crystal & symmetry & functional & volume [Å³/atom] & measured \\
\hline
rhombohedral MnMgF$_{6}$ & R$\bar{3}$ & r2SCAN+rVV10 & 11 & - \\
tetragonal ZrTm$_{4}$N$_{5}$ & I4/m & DFT (r2SCAN) & 13 & - \\
rhombohedral Sb$_{2}$Te$_{2}$S & R$\bar{3}$m & r2SCAN+rVV10 & 30 & - \\
triclinic V$_{4}$SnO$_{12}$ & P$\bar{1}$ & r2SCAN+rVV10 & 12 & - \\
Hf2Se3S3 & Pm & r2SCAN+D4 & 23 & - \\
rhombohedral CrCuF$_{6}$ & R$\bar{3}$ & DFT (r2SCAN) & 11 & - \\
tetragonal BiLaBa & I4/mmm & DFT (r2SCAN) & 40 & - \\
trigonal CaAs$_{2}$O$_{6}$ & P$\bar{3}$1m & DFT (r2SCAN) & 11 & - \\
monoclinic Ti$_{10}$O$_{13}$ & C2/m & DFT (r2SCAN) & 10 & - \\
cubic RhBiS & P2$_{1}$3 & DFT (r2SCAN) & 20 & - \\
rhombohedral YSb$_{3}$Te$_{6}$ & R3m & optB86b-vdW & 33 & - \\
monoclinic In$_{2}$Cu$_{2}$TeS$_{3}$ & C2 & DFT (r2SCAN) & 23 & - \\
monoclinic W$_{2}$CrAlO$_{8}$ & P2/c & r2SCAN+U & 10 & - \\
cubic Sc$_{4}$C$_{3}$ & I$\bar{4}$3d & r2SCAN+rVV10 & 13 & - \\
rhombohedral PaLaS$_{4}$ & R$\bar{3}$m & r2SCANh & 24 & - \\
LaYO3 & R3c & DFT (r2SCAN) & 16 & - \\
monoclinic NiNb$_{2}$Si$_{2}$ & C2/m & DFT (r2SCAN) & 14 & - \\
Mg2Si & Fm-3m & HSEsol & 21 & volume 21.22 Å³/atom (diffraction) \\
CaMg2Ga2Sn2 & Immm & DFT (r2SCAN) & 24 & - \\
MgZnSe2 & P-4m2 & DFT (r2SCAN) & 25 & - \\
In2AlSb3 & I-4m2 & r2SCAN+rVV10 & 33 & - \\
monoclinic In$_{2}$Ba$_{3}$P$_{4}$ & C2/c & r2SCAN+rVV10 & 30 & - \\
orthorhombic AgPt$_{3}$Sr$_{4}$ & Pmm2 & DFT (r2SCAN) & 27 & - \\
C49 TiSi$_{2}$ & - & DFT (r2SCAN) & 14 & TiSi2 (Fddd): volume 14.14 Å³/atom (diffraction) \\
Co3Te8 & R-3 & DFT (r2SCAN) & 24 & - \\
Ba3Zn4 & Immm & DFT (r2SCAN) & 33 & - \\
orthorhombic Tb$_{2}$Te$_{3}$ & Fddd & hybrid DFT (HSE06) & 36 & - \\
triclinic Br4 Na1 Nd1 & P$\bar{1}$, No. 2 & r2SCAN+rVV10 & 30 & - \\
monoclinic SnMg$_{3}$Cs$_{2}$P$_{4}$ & Cm & r2SCAN+rVV10 & 28 & - \\
Ti2Ge & P-62m & DFT (r2SCAN) & 16 & - \\
orthorhombic Cu$_{7}$S$_{4}$ & Pnma & DFT (r2SCAN) & 15 & volume 15.48 Å³/atom (diffraction) \\
tetragonal Zn$_{2}$CdCaS$_{4}$ & I$\bar{4}$2m & DFT (r2SCAN) & 23 & - \\